Computed values

When 1T-niobium(IV) selenide (space group P-3m1) (uniaxial strain ε = +1.5% along [1-100]) is calculated with rVV10, the electronic DOS in a window of about ±0.2 eV centered on the Fermi energy is 0.665 states/eV per atom, the average Fermi velocity is 4.129 10⁵ m/s, the E_strain is 1.546 meV atom⁻¹ and the σ_uniaxial (tensile > 0) is 1.449 GPa.
When BaAgBr6 (space group R-3m) is calculated with DFT (PBEsol), the lowest optical phonon frequency at Γ (imaginary shown as negative) is 12.71 1/cm.
We ran r2SCAN meta-GGA on rutile niobium(IV) oxide (space group P4_2/mnm) and found that its volumetric mass density is 5.874 g/cm^3, its ⟨dNN⟩ is 2.005 Å, its unit-cell parameter a is 4.944 Å, its c-axis lattice parameter is 2.890 Å and its ⟨dNN⟩ (Nb site, 6-fold coordination) is 2.052 Å. In the lab, it shows a density of 5.9 g/cm³ (rutile type) and a = 4.84 Å (rutile).
When Ta2Nb2MoP5 (space group P-6m2) is calculated with DFT (PBEsol) (remark: without LO-TO splitting), the highest-frequency Γ mode without LO–TO splitting is 426 1/cm.
We ran CAM-B3LYP on Pb2GeSe2Te (space group P3m1) (at the lattice parameters of Pb2SnSe2Te) (remark: doubtful: it relaxed to a cell whose proportions differ from the given one's by over 8%) and found that its theoretical band gap Eg is 3.49 eV.
When Ag2CdGeS4 (space group I-42m) (under uniaxial strain of +2% in the [100] direction, other dimensions fixed) is calculated with HSE06 hybrid DFT, the theoretical band gap Eg is 1.59 eV. When unstrained Ag2CdGeS4 (Pna21) is measured, the band gap is 2.32 eV (UV/vis/NIR diffuse reflectance).
When D022 tantalum trialuminide ((001) in-plane biaxial strain of +2%) is calculated with optB86b-vdW (remark: without LO-TO splitting), the highest-frequency Γ mode without LO–TO splitting is 325 1/cm.
We ran r2SCAN meta-GGA on CrTiAs2 (space group P-3m1) (at the lattice parameters of CrHfAs2) and found that its ⟨dNN⟩ is 2.632 Å and its ⟨dNN⟩ (Ti site, 8-fold coordination) is 2.779 Å.
We ran r²SCAN+rVV10 on AuInTe2 (space group I-42d) (remark: doubtful: it includes the strain energy of another functional's geometry) and found that its formation energy per atom is -0.25 eV/atom.
We ran DFT (PBEsol) on CsTlY2Se4 (space group P-6m2) and found that its average volume per atom is 29.5 A^3/atom.
When LuYO3 (space group P21/m) is calculated with LMBJ, the theoretical band gap Eg is 5.35 eV.
When Ta2Ag (space group I4/mmm) is calculated with DFT (PBEsol), the electronic DOS in a window of about ±0.2 eV centered on the Fermi energy is 0.617 states/eV per atom, the average Fermi velocity is 5.489 10⁵ m/s, the direction-averaged ωp is 5.986 eV, the ħω_p,ab is 6.398 eV, the ωp ∥ c is 5.062 eV and the orientationally averaged ρλ figure of merit is 9.320 10⁻¹⁶ Ω m².
We ran DFT (PBEsol) on YAu2Ga3 (space group P6/mmm) and found that its formation energy per atom is -0.48 eV/atom.
When Ir3Li (space group P4/mmm) (at the lattice parameters of Ir3Zn) is calculated with SCAN, the average Fermi velocity is 4.774 10⁵ m/s.
We ran DFT-LDA on Zn3Ag (space group Cmmm) and found that its theoretical band gap Eg is 0.00 eV. Measurements on Ag0.25Zn0.75 (alloy, P63/mmc) find a band gap of 0 eV (a metal, no gap).
We ran r2SCAN meta-GGA on AgCuCdSnSeS3 (space group P1) ((010) in-plane biaxial strain of -1.5%) and found that its unit-cell parameter a is 5.554 Å, its length of lattice vector b is 5.751 Å, its c-axis lattice parameter is 7.005 Å, its volumetric mass density is 5.144 g/cm^3, its ⟨dNN⟩ is 2.393 Å and its shortest Sn nearest-neighbour distance is 2.436 Å.
We ran r2SCAN meta-GGA on AgCd2AlTe4 (space group I-42m) ((001) in-plane biaxial strain of -1.5%) (remark: without LO-TO splitting) and found that its highest-frequency Γ mode without LO–TO splitting is 299 1/cm.
We ran DFT (PBEsol) on Ba4SeS3I4 (space group C2) and found that its average volume per atom is 35.6 A^3/atom.
We ran DFT-LDA on Bi2OSe2 (space group C2/m) and found that its formation energy per atom is -0.57 eV/atom.
When Ca2Pd3Ga (space group R-3m) is calculated with MACE-MPA-0 (machine-learned potential), the incompressibility is 79 GPa.
When Ti2SnS6 (space group P-3m1) is calculated with HSE06 hybrid DFT, the theoretical band gap Eg is 1.04 eV.
When Cs2SnHgBr6 (space group R-3) is calculated with PET-OMAD-S (machine-learned potential) (remark: without LO-TO splitting), the highest-frequency Γ mode without LO–TO splitting is 141 1/cm.
When ZrV2C2 (space group R-3m) is calculated with vdW-DF-cx, the formation energy per atom is -0.59 eV/atom.
When α-strontium monouranate is calculated with N12, the average volume per atom is 13.5 A^3/atom.
When In2TeS (space group Pmn2_1) is calculated with DFT (PBEsol), the hole eff. mass (directional harmonic avg.) is 0.433 m_e, the arithmetic mean of the Voigt and Reuss shear moduli is 17.57 GPa, the Hill-averaged Young's modulus is 43.91 GPa, the Poisson's ratio (Voigt–Reuss–Hill average) is 0.249 and the longitudinal wave speed cL in a polycrystal is 2.985 km s⁻¹.
When YInGe2O7 (space group C2) ((001) in-plane biaxial strain of +2%) is calculated with r2SCAN meta-GGA, the unit-cell parameter a is 7.016 Å, the length of lattice vector b is 9.109 Å, the c-axis lattice parameter is 4.801 Å, the volumetric mass density is 5.102 g/cm^3, the ⟨dNN⟩ is 1.835 Å and the shortest O nearest-neighbour distance is 1.744 Å.
When Pb4Se2STe (space group Cm) (uniaxial strain ε = +2% along [001]) is calculated with DFT (PBEsol), the E_strain is 1.853 meV atom⁻¹ and the σ_uniaxial (tensile > 0) is 1.047 GPa.
When Ti6C (space group P-31m) is calculated with r²SCAN+rVV10, the theoretical band gap Eg is 0.00 eV.
When Ba2Y2O5 (space group C2/m) is calculated with DFT (PBEsol), the theoretical smallest valence-to-conduction band gap at the same k-point is 3.049 eV.
When Hg2InAlCl4 (space group Cm) is calculated with DFT (PBEsol), the unit-cell parameter a is 6.020 Å, the length of lattice vector b is 12.80 Å, the c-axis lattice parameter is 6.281 Å, the volumetric mass density is 4.748 g/cm^3, the ⟨dNN⟩ is 2.496 Å and the conventional unit-cell parameter β is 98.23 °.
We ran AM05+U+SOC on CaMnS2O8 (space group C2/m) (at the lattice parameters of CaCoS2O8) and found that its magnetic moment per atom is 0.42 μB per atom.
When L12 Fe3Ga ((001) in-plane biaxial strain of +2%) is calculated with HSE06 hybrid DFT (remark: without LO-TO splitting), the highest-frequency Γ mode without LO–TO splitting is 295 1/cm.